## pre-perovskite PbTiO3 (I4/m), +2% uniaxial strain along [110], other dimensions held
optB88-vdW results
remark: doubtful
reciprocal of the direction-averaged inverse hole effective mass: 1.405 m0

## monoclinic ordered Ge₁.₅Si₁.₅N₄ (C2)
PBEsol results
minimum first-shell distance around N: 1.736 Å
distance from N to its farthest first-shell neighbor: 1.873 Å

## cubic LaB₆ (Pm-3m)
LDA results
electronic density of states near the Fermi level (within about 0.2 eV): 0.132 states/eV per atom

## orthorhombic W₂MoN₃ (Immm), lattice parameters set to Hf₂MoN₃ values
LDA results
electronic density of states near the Fermi level (within about 0.2 eV): 0.782 states/eV per atom

## rhombohedral BAlAsSb (R3m)
PBE results
reciprocal of the direction-averaged inverse hole effective mass: 0.205 m0
Voigt–Reuss–Hill shear modulus: 53.82 GPa
VRH-averaged elastic modulus E: 130.3 GPa
C11: 153.5 GPa
C12: 35.03 GPa

## tetragonal TiSi₅N₈ (I-4), P = 9 GPa
GFN1-xTB (tight binding) results
computed E_g: 1.34 eV

## cubic LaAlO3 (Pm-3m), -2% biaxial strain in the (111) plane
PBEsol results
average volume per atom: 10.4 A^3/atom
expt.: unstrained LaAlO3 (Pm-3m): volume 11.08 Å³/atom (diffraction)

## rhombohedral PbZnS₂ (R3m)
rev-vdW-DF2 results
reciprocal of the direction-averaged inverse hole effective mass: 0.599 m0